Computed values

## 3C-CSi [F-43m, cubic], +2% biaxial strain in the (111) plane
GW (G₀W₀@PBE) results
computed minimum direct band gap: 5.397 eV
observed: unstrained CSi (cubic, F-43m): smallest direct gap = 6.0 eV (300 K)

## cubic Al3N4Sc [P-43m, cubic], on the lattice of GaAl3N4
rVV10 results
computed minimum direct band gap: 3.802 eV

## zinc-blende InP, -3% biaxial strain in the (001) plane
GW (G₀W₀@PBE) results
computed minimum direct band gap: 0.989 eV
observed: unstrained InP (cubic (-43m), F-43m): band gap = 1.35 eV

## monoclinic B3GaN4 [C2/m, monoclinic]
r2SCAN+D3(BJ) results
computed minimum direct band gap: 2.264 eV

## monoclinic GeIn2O7Si [Cm, monoclinic], +0.75% uniaxial strain along [100]
PBE0@PBE results
computed minimum direct band gap: 5.004 eV

## monoclinic GeHfO7Y2 [Cm, monoclinic], -0.8% uniaxial strain along [010]
mBJ results
computed minimum direct band gap: 6.714 eV

## cubic BSb [F-43m, cubic]
GW (G₀W₀@PBE) results
computed minimum direct band gap: 3.134 eV

## Sr2MgWO6 [I4/m], -3% biaxial strain in the (001) plane, other dimensions held
DFT (PBEsol) results
computed minimum direct band gap: 3.325 eV
observed: unstrained Sr2MgWO6 (I4/m): optical gap = 3.6 eV (at room temperature, from the onset of optical absorption)

## rhombohedral AlBiO6Sc2 [R3, rhombohedral], +1% biaxial strain in the (0001) plane
HSEsol results
computed minimum direct band gap: 3.799 eV

## anatase O2Ti [I41/amd, tetragonal], -2% biaxial strain in the (110) plane
r2SCAN+rVV10 results
computed minimum direct band gap: 2.751 eV
observed: unstrained O2Ti (anatase, I41/amd): smallest direct gap = 3.5 eV

## F8SnTi, freestanding sheet, +2% biaxial strain in its plane
DFT (PBE) results
computed minimum direct band gap: 3.995 eV

## CdCl2-type Cl2Mg, +3% biaxial strain in the (0001) plane
MS2 results
computed minimum direct band gap: 5.981 eV
observed: unstrained Cl2Mg (R-3m): band gap = 9.2 eV

## AlPO4 [I-4], +2.4% uniaxial strain along [110], other dimensions held
DFT (PBEsol) results
computed minimum direct band gap: 5.669 eV

## Ba2ZnSb2 [Ibam]
DFT (PBE) results
computed minimum direct band gap: 0.642 eV

## Na3OCl [Pm-3m], -1% biaxial strain in the (001) plane
DFT (r2SCAN) results
computed minimum direct band gap: 2.785 eV

## rhombohedral GaO3Sc [R32, rhombohedral], +2.4% biaxial strain in the (0001) plane, other dimensions held
DFT (r2SCAN) results
computed minimum direct band gap: 4.096 eV